Computed values

Within PBEsol, GaAl4BAs6 (P3m1, no. 156) is found to have an average volume per atom of 21 Å^3/atom.
Ta2Nb3Au (Cmmm, no. 65) was studied in r2SCAN, where its average volume per atom equals 18 Å^3/atom.
Within GFN1-xTB (tight binding), Nb15Co (Cmmm) is found to have an average volume per atom of 18 Å^3/atom.
Within PBEsol, Cd2Bi2O7 (C2/m, no. 12) is found to have an average volume per atom of 17 Å^3/atom.
Within PET-MAD-S 1.6 (machine-learned potential), Sr2PdAg (P4/mmm, no. 123) is found to have an average volume per atom of 27 Å^3/atom.
Within vdW-DF2, BaAl2ZrO6 (R-3, no. 148) is found to have an average volume per atom of 16 Å^3/atom.
Within PET-OMat-S+D3(BJ) (machine-learned potential), LaScH2I4 (C2/m, no. 12) is found to have an average volume per atom of 26 Å^3/atom.
Within PBEsol, Pb4Zn3Se7 (R3m, no. 160) is found to have an average volume per atom of 24 Å^3/atom.
ZnSc2GeN4 (I-42m, no. 121) was studied in r2SCAN, where its average volume per atom equals 13 Å^3/atom.
LuFeGe2 (Cmcm, no. 63) (biaxially strained by -3% in the (001) plane) was studied in PBEsol, where its average volume per atom equals 17 Å^3/atom.
Pd8AgGe2 (C2/m, no. 12) was studied in MACE-MPA-0 (machine-learned potential), where its average volume per atom equals 16 Å^3/atom.
Within LDA, L11 PtCu (R-3m) (-0.5% uniaxial strain along [11-20]) is found to have an average volume per atom of 13 Å^3/atom.
Within GFN1-xTB (tight binding), molybdenum disulphide (MoS2) (P-6m2, no. 187) (P = 2 GPa) (remark: doubtful: it relaxed to a cell whose proportions differ from the given one's by over 8%) is found to have an average volume per atom of 18 Å^3/atom. When MoS2 (R3m) at ambient pressure is measured, the volume is 17.68 Å³/atom (diffraction).
Within PBEsol, Mo3InC2 (P6_3/mmc, no. 194) is found to have an average volume per atom of 13 Å^3/atom.
C6H10O3 (P32) was studied in r2SCAN+D3(BJ) (remark: doubtful: two programs disagree under rVV10), where its average volume per atom equals 8 Å^3/atom. Experiment gives C6H10O3 (P32) a volume of 8.81 Å³/atom (180 K, diffraction).
Ga2Al2As3Sb (R3m, no. 160) was studied in MS-B86bl, where its average volume per atom equals 25 Å^3/atom.
Within PET-MAD-S 1.6 (machine-learned potential), Sc2Pd6B (Fm-3m) is found to have an average volume per atom of 15 Å^3/atom.
Nb3W6Ta2Mo (Immm, no. 71) (P = 4.5 GPa) was studied in r2SCAN, where its average volume per atom equals 16 Å^3/atom.
Within rVV10, TaW3S4Se4 (Imm2, no. 44) (biaxially strained by -2.4% in the (010) plane) is found to have an average volume per atom of 20 Å^3/atom.
Cu4Cd2HfSnS8 (Amm2) (-0.8% uniaxial strain along [100]) was studied in HSE06, where its average volume per atom equals 21 Å^3/atom.
Within CHGNet 0.3.0 (machine-learned potential), KTaO3 (Pnma) (at 3 GPa) is found to have an average volume per atom of 15 Å^3/atom. Experiment gives KTaO3 (Pm-3m) at ambient pressure a volume of 12.69 Å³/atom (298 K, diffraction).
Within r2SCAN, manganese monoxide (MnO) (Cm, no. 8) (P = 2 GPa) is found to have an average volume per atom of 13 Å^3/atom. When MnO (Fm-3m) at ambient pressure is measured, the volume is 10.99 Å³/atom (diffraction).
Within r2SCAN+D3(BJ), TaPtSe4 (P2/m, no. 10) is found to have an average volume per atom of 23 Å^3/atom.
K2NaGeOF5 (I4mm, no. 107) was studied in PBEsol, where its average volume per atom equals 14 Å^3/atom.